Crystal, Symmetry, Theory, Remark, Formation energy by the RPA [eV per atom], experimental value
trigonal TiS2, "P-3m1, No. 164", the RPA on formation and cohesion (on r²SCAN's orbitals), from hcp Ti, -1.40, "formation enthalpy = -407 kJ/mol (powder, thermochemical tables of Kubaschewski et al.)"